DFT results

With rev-vdW-DF2, we obtain for orthorhombic silver aluminum ditelluride (#38) a near-Fermi-level density of states (DOS, window half-width ≈ 0.2 eV) of 0.241 states/eV per atom and an average Fermi velocity of 9.087 10⁵ m/s.
With PET-OMAD-S (machine-learned potential), we obtain for trigonal VNb2CN2 (#156) a minimum optical phonon frequency ω_min at the Γ point (imaginary modes negative) of 103.4 1/cm.
With AM05, we obtain for cubic Sr2TiBiO6 (#225) (using the Sr2AlBiO6 cell parameters) a near-Fermi-level density of states (DOS, window half-width ≈ 0.2 eV) of 0.175 states/eV per atom.
In the lab, InSb (F-43m) shows a volume of 34.12 Å³/atom (diffraction). Calculations on wurtzite indium monoantimonide with GGA-PBE yield a volume of 36.2 Å³ per atom.
With r²SCAN+rVV10, we obtain for hexagonal PbHgSe2 (#187) a volume of 35.4 Å³ per atom.
With GGA-PBE, we obtain for monoclinic ordered Sn0.5GeSi1.5N4 (#6) (uniaxially strained by -2% along [100]) a calculated band gap E_g of 2.64 eV.
Calculations on monoclinic TaPtNi2Si4 (#6) with TPSS (remark: doubtful: it includes the strain energy of another functional's geometry) yield a formation energy of -0.38 eV per atom.
With GFN1-xTB (tight binding), we obtain for orthorhombic Co3RuSi8 (#47) (remark: without LO-TO splitting) a top zone-centre optical mode of 406 1/cm.
With r²SCAN, we obtain for hexagonal MoReTe4 (#187) a magnetic moment of 0.15 μ_B/atom.
With PW91, we obtain for orthorhombic ordered Hf0.25Zr0.75Se2 (#47) a calculated band gap E_g of 0.00 eV.
With GW (G0W0@PBE), we obtain for trigonal ordered CuIn0.5Ga0.5O2 (#164) (+1.12% [1-100]/[0001] shear strain) a calculated band gap E_g of 1.62 eV.
In the lab, Co3O4 (Fd-3m) shows a volume of 9.37 Å³/atom (diffraction). Calculations on Co3O4 (Fd-3m) with PET-OMat-S+D3(BJ) (machine-learned potential) yield a volume of 9.5 Å³ per atom.
With PET-OMat-S (machine-learned potential), we obtain for a sheet of RhO2 (+2% biaxial strain in its plane) a strain energy of 10.58 meV/atom and a mean normal membrane stress (tension positive) of 3.002 N/m.
In experiments on AlP (F-43m), the bulk modulus is 95 GPa. Calculations on rock-salt AlP (Fm-3m) with GGA-PBEsol yield a bulk modulus B_0 of 109 GPa.
Calculations on monoclinic ordered Ga0.6In0.2Al0.2N (#8) (using the Sc3InAlN5 cell parameters) with r²SCAN yield a ⟨d_NN⟩ of 2.033 Å and a Ga-site bond length averaged over the 6 nearest neighbours of 2.249 Å.
When LiAlO2 (P41212) is measured, the volume is 10.43 Å³/atom (345 K, diffraction). Calculations on alpha-LiAlO2 (R-3m) with GGA-PBEsol yield a volume of 8.2 Å³ per atom.
Calculations on cubic Zr3Cu2Zn (#227) with GGA-PBE yield a near-Fermi-level density of states (DOS, window half-width ≈ 0.4 eV) of 1.005 states/eV per atom.
Calculations on NaBeSb (P63/mmc) (-2.4% biaxial strain in the (0001) plane) with LDA yield a calculated band gap E_g of 0.81 eV.
With PET-OMat-S (machine-learned potential), we obtain for trigonal Fe3CoAu2 (#156) a volume of 14.1 Å³ per atom.
Calculations on C16 Zr2Ni (#140) (under biaxial strain of +3% in the (100) plane, other dimensions fixed) with GGA-PBEsol yield a near-Fermi-level density of states (DOS, window half-width ≈ 0.2 eV) of 1.106 states/eV per atom, a strain energy of 24.74 meV/atom and a mean biaxial stress (tension positive) of 6.993 GPa.
With GGA-PBE, we obtain for Pb2BiTaO6 (R-3) (-1% uniaxial strain along [11-20]) (remark: doubtful) a harmonic mean of the directional hole effective masses of 0.496 m_0.
With GGA-PBEsol, we obtain for TaNb2Mo3Co7 (R3m) a magnetic moment of 0.01 μ_B/atom.
Calculations on NaK3H4 (Pmmm) with LDA yield a formation energy of -0.37 eV per atom.
With GGA-PBEsol, we obtain for trigonal ordered Hf0.5Zr1.5NbN3 (#156) (ε_biax = +1% in the (0001) plane) a volume of 11.4 Å³ per atom.